DFT results

PBE run on GeSiN₂O (space group Cm), -3% [100] uniaxial strain finished: elastic strain energy = 7.048 meV/atom, stress along the uniaxial loading direction (positive for tension) = -5.421 GPa
PBE run on Ba₂SrTi₃O₉ (space group Cmmm), at 12 GPa (remark: doubtful) finished: hole effective mass (harmonic mean over directions) = 1.143 m_e
PBE run on Mg4S2SeTe (space group P3m1) finished: elastic tensor component C13 = 32.45 GPa, elastic tensor component C33 = 68.10 GPa, elastic tensor component C44 = 14.14 GPa, polycrystalline Poisson's ratio ν (Hill average) = 0.343, longitudinal sound speed in the polycrystalline material = 4.813 km s⁻¹, vt (polycrystal) = 2.350 km s⁻¹
rev-vdW-DF2 run on Ge2SbGaS5 (space group P3m1) finished: ΔHf = -0.4 eV/atom
PET-OMat-S (machine-learned potential) run on niobium phosphide (space group I4₁md), (110)-plane biaxial strain: -3%, cell clamped out of plane finished: lowest zone-centre optic mode frequency (negative when imaginary) = 187.2 cm^-1
PBEsol run on ordered Sr₀.₅Ca₀.₅TiO₃ (space group Fm3̄m) finished: hole effective mass (harmonic mean over directions) = 1.117 m_e
PBEsol run on Sr₂GaVO₆ (space group Fm3̄m) finished: polycrystalline Poisson's ratio ν (Hill average) = 0.259, longitudinal sound speed in the polycrystalline material = 7.400 km s⁻¹, vt (polycrystal) = 4.220 km s⁻¹, Debye temperature (elastic) = 621.5 K
PBE run on zinc (space group P6/mmm) finished: lowest zone-centre optic mode frequency (negative when imaginary) = -41.43 cm^-1
PBEsol run on K₂PtH₄ (space group I4/mmm), -0.8% [100] uniaxial strain finished: lattice parameter c = 7.701 Å, calculated density = 3.707 g cm⁻³, mean nearest-neighbour distance = 1.980 Å, d_min(K–first shell) = 2.801 Å, maximum first-shell bond length around potassium = 2.808 Å, strain averaged over the two transverse directions = 0.216 %
PBE run on Cs₂AgGaCl₆ (space group P3̄m1), +1.6% [0001] uniaxial strain finished: CBM effective mass = 0.73 m_e
PBE run on ordered W₀.₅Mo₀.₅O₃ (space group P4mm) (remark: doubtful: the gap is so narrow that the bands may be inverted) finished: hole effective mass (harmonic mean over directions) = 1.674 m_e
LDA run on thortveitite-type indium germanate, at 15 GPa finished: computed Eg = 2.4 eV [expt.: In2Ge2O7 (C2/m) at ambient pressure: band gap 4.43 eV]
PET-OMat-S (machine-learned potential) run on HfSi4C5 (space group P3m1) finished: cell volume per atom = 12 Å³/atom
LDA run on IrNiCuAl3 (space group Cmcm) finished: density of states within about 0.4 eV of the Fermi energy = 0.409 states/eV per atom
PBE+D3(BJ) run on WS2 (space group P63/mmc), +4.5% biaxial strain in the (0001) plane (remark: without LO-TO splitting) finished: highest optical phonon frequency at Γ = 415 cm^-1 [expt.: unstrained WS2 (P63/mmc): highest zone-centre phonon 438.3 cm⁻¹ (powder, 300 K, infrared reflectance)]
MACE-MPA-0 (machine-learned potential) run on VMoCSi (space group P3m1) finished: elastic tensor component C44 = 75.14 GPa, polycrystalline Poisson's ratio ν (Hill average) = 0.316, longitudinal sound speed in the polycrystalline material = 6.501 km s⁻¹, vt (polycrystal) = 3.374 km s⁻¹, Debye temperature (elastic) = 491.6 K
LDA run on Al3P2As (space group Imm2), +2.4% biaxial strain in the (001) plane finished: static relative permittivity = 11
PBEsol run on gamma-Si3N4 (space group Fd-3m) finished: computed Eg (direct) = 3.314 eV [expt.: band gap 4.85 eV (powder, soft X-ray emission and absorption)]
PBE run on ZrSi₅Ge₆ (space group P3m1) finished: calculated density = 4.013 g cm⁻³, mean nearest-neighbour distance = 2.441 Å, unit-cell edge length a = 3.976 Å, lattice parameter c = 20.17 Å, average nearest-neighbor distance at the 4-coordinate Zr site = 2.658 Å
HSE06@PBE run on SrAgSeH (space group P4/nmm), constrained to the SrAgSeF lattice finished: computed Eg = 2.0 eV
PBEsol run on MgCAg3 (space group Pm-3m) finished: density of states within about 0.2 eV of the Fermi energy = 0.180 states/eV per atom
PBEsol run on La₂MnAlO₆ (space group P4/mmm), at 10 GPa finished: unit-cell edge length a = 3.760 Å, lattice parameter c = 7.464 Å, calculated density = 7.172 g cm⁻³, mean nearest-neighbour distance = 2.019 Å, d_min(Al–first shell) = 1.834 Å, maximum first-shell bond length around aluminum = 1.880 Å
r2SCAN run on SrSnPb₂ (space group P4/mmm), at 1 GPa finished: volume strain εV = -2.360 %
PBE run on boron nitride, isolated sheet finished: CBM depth below vacuum = 1.2 eV
PET-OMat-S (machine-learned potential) run on CoAl₇ (space group P6̄m2) finished: elastic tensor component C44 = 1.11 GPa, polycrystalline Poisson's ratio ν (Hill average) = 0.438
MACE-MPA-0 (machine-learned potential) run on LaAl₂C (space group P6₂22) finished: elastic tensor component C44 = 18.37 GPa, polycrystalline Poisson's ratio ν (Hill average) = 0.425
PBEsol run on ordered PbZr₀.₅Ti₀.₅O₃ (space group Pmm2) (remark: without LO-TO splitting) finished: highest optical phonon frequency at Γ = 714 cm^-1
PBE run on antifluorite sodium oxide, +1.2% [111] uniaxial strain finished: lowest zone-centre optic mode frequency (negative when imaginary) = 229.4 cm^-1, average electronic part of the relative permittivity = 3.255, zero-frequency electronic refractive index (directional average) = 1.804
PBE run on bismuth (space group Fm3̄m) finished: calculated density = 10.91 g cm⁻³, mean nearest-neighbour distance = 3.556 Å, unit-cell edge length a = 5.029 Å, min. NN distance for Bi = 3.556 Å [expt.: Bi (A7, R-3m): density 9.8 g/cm³ (293 K)]
PET-MAD-S 1.6 (machine-learned potential) run on ordered Cd₀.₅Hg₀.₅S (space group P3m1), +0.8% biaxial strain parallel to (101̄0) finished: cell volume per atom = 26 Å³/atom
PBEsol run on InAlSe₃ (space group R32) finished: cell volume per atom = 23 Å³/atom
PBE run on ordered InGa₀.₅Al₀.₅O₃ (space group P6̄m2), +0.5% biaxial strain parallel to (0001) finished: cell volume per atom = 12 Å³/atom